Crystal  Symmetry  Case  experiment  Functional  Remark  Volume [Å³ per atom]
KHCO3  #2  -  -  GGA-PBEsol  -  13
ordered Si0.5Ge0.5O2  #164  -  -  rVV10  -  11
MgHg2Te3  Cc  -  -  SevenNet-0 (machine-learned potential)  -  36
In3As2Sb  Immm  -  -  GGA-PBEsol  -  24
AsNO  #9  -  -  MACE-MPA-0 (machine-learned potential)  -  16
K2PbTa2O7  #139  -  -  DFT-LDA  -  14
PbHgSe2  #12  -  -  PET-MAD-S 1.6 (machine-learned potential)  -  27
LaLuH2O2S2  #6  -  -  MACE-MPA-0 (machine-learned potential)  -  17
Hf5Fe4Ge  #123  -  -  r²SCAN  doubtful: the cells may be in different spin or electronic states, so their differences needn't come from the stated change  16
C5H5Cl3Hf  #11  under 1.5 GPa pressure  -  r²SCAN+D3(BJ)+SOC  -  13
Cu2ZnSnSe2Te2  #1  P1 chemical order, 50% hetero-pairs  -  PET-OMat-S (machine-learned potential)  -  27
Cu3Si  Fm-3m  -  -  HSE  -  12
C22H12S2  #4  -  volume = 10.66 Å³/atom (293 K, diffraction)  r²SCAN+D3(BJ)  -  10
ordered Ba0.5Ca0.5Rh2In  #10  (001) plane strained biaxially by +3.6%  -  r²SCAN  -  25
TeSe3O8  Pm  +2% uniaxial strain along [010]  -  PET-OMAD-S+D3(BJ) (machine-learned potential)  -  14
ordered Pb2CdTe0.5S0.5Se2  #5  (100) plane strained biaxially by +1.6%  -  GGA-PBEsol  -  27